First-principles data

X2-yttrium orthosilicate / PBE0 / ε_s: 11 [measured: static permittivity 9.8 (least principal value, infrared generalized ellipsometry)]
trigonal lithium niobate / r2SCAN+D4 / ε_s: 34 [measured: static permittivity 28 (single crystal, 298 K, component along modulating field)]
CdCl2-type nickel iodide / revPBE (remark: it relaxed far from the starting structure) / ε_s: 6 [measured: static permittivity 6.2 (along c, infrared reflectivity)]
magnesite (magnesium carbonate) / revPBE+D3 / ε_s: 7 [measured: static permittivity 8.1 (298 K)]
lead(II) oxide [P4/nmm] / PBE0 / ε_s: 14 [measured: static permittivity 25.9 (tetragonal, 298 K)]
Ca3Al2Si3O12 [Ia-3d] / HSEsol / ε_s: 8 [measured: static permittivity 8.53 (grossular, 298 K)]
zinc aluminate spinel / PBE / ε_s: 9 [measured: static permittivity 8.6 (microwave dielectric measurement)]
monazite neodymium phosphate / HSE06+D3 / ε_s: 10 [measured: static permittivity 10.3 (ceramic, microwave frequency)]
Li3BO3 [P21/c] / r2SCAN+rVV10 / ε_s: 7 [measured: static permittivity 5 (ceramic, microwave frequency)]
K2NiF4-type strontium orthotitanate / PBE0 / ε_s: 66 [measured: static permittivity 39.41 (tetragonal Ruddlesden-Popper n=1, ceramic, Hakki-Coleman dielectric resonator)]
CaF2 [Fm-3m] / HSE06 / ε_s: 8 [measured: static permittivity 6.92 (single crystal, at about 100 Hz)]
orthorhombic gadolinium scandate / revPBE+D3 / ε_s: 28 [measured: static permittivity 21 (orthorhombic perovskite, single crystal, 298 K)]
CdCl2-type cobalt chloride [R-3m] / revPBE+D3 (remark: D3 may have made this false) / ε_s: 8
KTA (potassium titanyl arsenate) / PBE / ε_s: 19 [measured: static permittivity 18]
t-zirconia / r2SCAN / ε_s: 56 [measured: static permittivity 26 (tetragonal, ceramic, 298 K, at 100 kHz)]
strontium azide [Fddd] / r2SCAN+rVV10 / ε_s: 6 [measured: static permittivity 8.3]
Li2MoO4 [R-3] / RPBE / ε_s: 6 [measured: static permittivity 5.61 (ceramic, microwave, cold sintered, 95.7% dense)]
rock-salt LiCl [Fm-3m] / LDA / ε_s: 10 [measured: static permittivity 12 (table mostly at 300 K)]
ZnCr2O4 [Fd-3m] / revPBE+D3 / ε_s: 11
BiNbO4 [Pnna] / B3LYP / ε_s: 41 [measured: static permittivity 42.7 (ceramic, microwave, with 0.8 wt% V2O5 sintering aid, sintered 960 C)]
Bi12GeO20 [I23] / PBE+D3 / ε_s: 34 [measured: static permittivity 39 (single crystal, unclamped)]
chalcopyrite CdSnP2 [I-42d] / HSEsol / ε_s: 12 [measured: static permittivity 11.8 (chalcopyrite)]
Sm-211 (CuSm2BaO5) / revPBE+D3 / ε_s: 23 [measured: static permittivity 16.5 (ceramic, microwave frequency)]
rocksalt potassium fluoride / HSE06+D3 / ε_s: 5 [measured: static permittivity 5.5 (table mostly at 300 K)]
PbHfO3 [Pbam] / PBE+D3 / ε_s: 92 [measured: static permittivity 90 (powder)]
thulium orthoferrite [Pnma] / PBEsol / ε_s: 58
barium zinc pyrophosphate [P-1] / PBEsol / ε_s: 9
barium zinc fluoride [Cmc21] / RPBE / ε_s: 16
alpha-potassium nitrate [Pnma] / HSE06+D3 / ε_s: 4 [measured: static permittivity 5 (niter)]
thenardite (sodium sulfate) / r2SCAN+D4 / ε_s: 5 [measured: static permittivity 7.9 (298 K)]
rock-salt PbTe [Fm-3m] / r2SCAN+rVV10 / ε_s: 253 [measured: static permittivity 412 (300 K, bulk)]
ilmenite-type nickel titanate / PBE / ε_s: 23 [measured: static permittivity 18 (ceramic)]